Computed values

Calculations on tetragonal K₄TeO₅ (I4) with HSE yield a calculated least direct gap of 3.54 eV.
In the lab, GeSe0.5S0.5 (alloy, Pnma) shows a smallest direct gap of 1.38 eV (polarised absorption and photoreflectance). With HSE, we obtain for orthorhombic ordered GeSe₀.₅S₀.₅ (Pmc2₁) a calculated least direct gap of 1.70 eV.
With HSE, we obtain for rhombohedral NiGa₁₂O₁₉ (R-3) a calculated least direct gap of 3.58 eV and a calculated band gap with spin-orbit coupling of 3.51 eV.
In the lab, PbLuCuSe3 (orthorhombic) shows a density of 8.09 g/cm³ (calculated from X-ray cell). With HSE, we obtain for orthorhombic PbLuCuSe₃ (Pnma) a calculated least direct gap of 2.19 eV, a calculated band gap with spin-orbit coupling of 1.59 eV, a density of 7.94 g/cm³ and an energy above competing phases of -1 meV/atom.
Calculations on tetragonal VBO₄ (I4₁/amd) with HSE yield a calculated least direct gap of 2.43 eV.
When BeCl2 (Ibam) is measured, the density is 1.9 g/cm³ (orthorhombic). With HSE06+D3, we obtain for SiS2-type beryllium dichloride a calculated least direct gap of 8.11 eV, a density of 2.04 g/cm³ and an energy above competing phases of 13 meV/atom.
With HSE, we obtain for cubic GeTe₃O₈ (Ia-3) a calculated least direct gap of 4.76 eV.
Experiment gives KNbO3 (rhombic, Amm2) a density of 4.64 g/cm³. Calculations on KNbO3 (R-3) with r2SCANh yield a calculated least direct gap of 5.40 eV, a calculated band gap with spin-orbit coupling of 5.31 eV, a density of 3.96 g/cm³ and an energy above competing phases of 29 meV/atom.
With HSE, we obtain for tetragonal Zn₃AsP (I4₁/acd) a calculated least direct gap of 1.17 eV.
Calculations on rhombohedral BiCdO₃ (R3) with r2SCANh yield a calculated least direct gap of 2.41 eV, a density of 8.60 g/cm³ and an energy above competing phases of 28 meV/atom.
Calculations on monoclinic KAsP₂O₇ (P2₁/c) with HSE yield a calculated least direct gap of 6.66 eV and a calculated band gap with spin-orbit coupling of 6.65 eV.
Calculations on monoclinic ordered Hg₀.₅Cd₀.₅P₂ (Pc) with HSE yield a calculated least direct gap of 2.34 eV.
Calculations on monoclinic Li₇I₈ (C2) with HSE yield a calculated least direct gap of 3.05 eV.
When WS2 (P63/mmc) is measured, the smallest direct gap is 2.0 eV (300 K, A exciton transition energy, exciton binding not added), the band gap is 1.32 eV (indirect, bulk) and the density is 7.5 g/cm³ (C7). With HSE06+D3, we obtain for WS2 (P63/mmc) a calculated least direct gap of 2.40 eV, a calculated band gap with spin-orbit coupling of 1.24 eV, a density of 8.19 g/cm³ and an energy above competing phases of -911 meV/atom.
Calculations on rhombohedral Tl₃Au₅S₄ (R-3m) with HSE yield a calculated least direct gap of 1.32 eV.
With HSEsol, we obtain for CdInAlSiP4 (Pc) a calculated least direct gap of 2.10 eV and a density of 3.90 g/cm³.